Calculations on rhombohedral PbGe₂Si₅ (R3m, #160) with r²SCAN+SOC yield a mean atomic volume of 23 Å³ per atom.

With PET-OMAD-S (machine-learned potential), we obtain for orthorhombic GaVO₄ (Cmcm, #63) a mean atomic volume of 11 Å³ per atom.

With DFT (PBEsol), we obtain for RuPt (P4/mmm) a mean atomic volume of 14 Å³ per atom.

Calculations on orthorhombic TiMoGe₄ (F222, #22) with r2SCAN meta-GGA yield a mean atomic volume of 16 Å³ per atom.

Calculations on stannite Cu2ZnGeS4 (I-42m) with r2SCAN meta-GGA yield a mean atomic volume of 19 Å³ per atom.

Calculations on spinel Ni₂GeO₄ (+1% biaxial strain in the (001) plane) with DFT (PBEsol) yield a mean atomic volume of 10 Å³ per atom.

With DFT (PBEsol), we obtain for tetragonal Ti₂Si (P4/nmm, #129) a mean atomic volume of 15 Å³ per atom.

With MACE-MPA-0 (machine-learned potential), we obtain for La2AuAl7 (P-4m2) a mean atomic volume of 21 Å³ per atom.

Calculations on tetragonal Ca₄BiSe₂I (I4/mmm, #139) with HISS+SOC yield a mean atomic volume of 30 Å³ per atom.

With DFT (PBEsol), we obtain for tetragonal Pb₃S₂Se (I4/mmm, #139) (at 2 GPa) a mean atomic volume of 26 Å³ per atom.

With HSE06 hybrid DFT, we obtain for Zr3Sc2Zn (P4/mmm) a mean atomic volume of 22 Å³ per atom.

With DFT (PBEsol), we obtain for tetragonal GaAl₂P₃ (I4̄m2, #119) (+1% biaxial strain in the (001) plane) a mean atomic volume of 21 Å³ per atom.

Calculations on tetragonal FePt₂Ni (P4/mmm, #123) with OFR2 yield a mean atomic volume of 13 Å³ per atom.

With rev-vdW-DF2, we obtain for 1T-NbTe₂ (-1.5% uniaxial strain along [1-100]) a mean atomic volume of 28 Å³ per atom. As measured, unstrained NbTe2 (C2/m) has a volume of 26.20 Å³/atom (diffraction).

With r2SCAN meta-GGA, we obtain for Cs2Na2OAt2 (I4/mmm) a mean atomic volume of 37 Å³ per atom.

With SevenNet-l3i5 (machine-learned potential), we obtain for orthorhombic Zr₂Ni₂Sn (Cmmm, #65) (+1.5% biaxial strain in the (010) plane) a mean atomic volume of 18 Å³ per atom. In the lab, unstrained Zr2Ni2Sn (P4/mbm) shows a volume of 17.05 Å³/atom (diffraction).